{"compound": "ZrSSe", "space_group": "P63mc", "method": "RPA@r²SCAN", "heat of formation [eV atom⁻¹]": -1.66}
{"compound": "Fr3CsPt2H4", "space_group": "#38", "method": "PBEsol", "theoretical lowest direct band-gap energy E_dir [eV]": 1.301}
{"compound": "Ga2PbTe4", "space_group": "#12", "method": "TM", "density of electronic states g(E) within roughly 0.2 eV on either side of the Fermi level [states/eV per atom]": 0.189}
{"compound": "Cs2PdSe2", "space_group": "#71", "method": "PBEsol", "cell volume per atom [Å³/atom]": 31.1}
{"compound": "RbNaZnS2", "space_group": "#15", "method": "optPBE-vdW", "electron band mass [mₑ]": 0.27}
{"compound": "ZrAgInAl", "space_group": "Pmmm", "method": "PET-MAD-S 1.6 (machine-learned potential)", "cell volume per atom [Å³/atom]": 19.0}
{"compound": "KLaS2", "space_group": "#166", "system": "[1-100] axis strained uniaxially by +3%", "method": "PBEsol", "E_strained − E_unstrained [meV atom⁻¹]": 5.382, "stress along the uniaxial loading direction (positive for tension) [GPa]": 2.066}
{"compound": "ordered CdS0.6Te0.4", "space_group": "#119", "system": "uniaxial ε_[001] = -2.25%, ε⊥ = 0", "method": "HSE06", "remark": "without LO-TO splitting", "ω_max(Γ) [cm^-1]": 273}
{"compound": "half-Heusler ZrPdSn", "system": "(111) biaxial strain, ε = +2%", "method": "r²SCAN", "cell volume per atom [Å³/atom]": 22.0, "lab value": "unstrained ZrPdSn (F-43m): volume = 21.05 Å³/atom (diffraction)"}
{"compound": "Ca2LaTaO6", "space_group": "#12", "system": "sheared by +3.38% between the [100] and [010] axes", "method": "r²SCAN", "theoretical band gap [eV]": 3.96}
{"compound": "CsNa2As", "space_group": "Fm-3m", "method": "PBE0-1/3", "theoretical band gap [eV]": 2.26}
{"compound": "Ga3BP4", "space_group": "#160", "method": "GFN1-xTB (tight binding)", "cell volume per atom [Å³/atom]": 20.0}